First-principles data

Be4Br6ICl (space group P1) / LAK / conduction-band effective mass: 0.38 m₀
Li2Ag2TiS4 (space group I-42m) / r2SCAN+D3(BJ) (remark: doubtful) / conduction-band effective mass: 0.87 m₀
Y2Ru3Ni (space group R-3m) / optB88-vdW (remark: doubtful: it includes the strain energy of another functional's geometry) / ΔE_f: -0.41 eV/atom
Li2CdZnP2 (space group R3m) / rSCAN (remark: doubtful: it includes the strain energy of another functional's geometry) / ΔE_f: -0.59 eV/atom
Cs6OS2 (space group P-3m1) / r2SCAN+D3(BJ) / average volume per atom: 35.8 Å³/atom
BaScSiF (space group P4/nmm) / HSE06 / bulk elastic modulus: 43 GPa
Zn5Pb (space group R32), on the lattice of Ni5Pb / PBEsol / average nearest-neighbour interatomic distance: 2.487 Å / avg. NN distance at the Zn site (12 neighbors): 2.587 Å
Na3AuO (space group Pm-3m) / PBEsol / orientationally averaged effective hole mass (harmonic average): 0.611 m₀ / isotropic shear modulus μ (Hill approximation): 21.64 GPa / VRH Young's modulus: 53.69 GPa / single-crystal elastic constant C11: 69.26 GPa / single-crystal elastic constant C12: 17.09 GPa
zinc-blende BAs / DD-r2SCANH / computed E_g: 1.87 eV [lab value: band gap 1.82 eV (cubic (zinc blende), single crystal, 300 K, UV-visible absorption)]
BaLa (space group P-3m1) / HSE03+SOC / computed E_g: 0.00 eV
orthorhombic BaSi2, -3% axial strain in the [010] direction / HSE06 / computed E_g: 1.37 eV [lab value: unstrained BaSi2 (orthorhombic, BaSi2 type, Pnma): band gap 1.3 eV (300 K, indirect; one of two listed values)]
Y2VPO8 (space group I-4m2) / TPSSh / computed E_g: 4.04 eV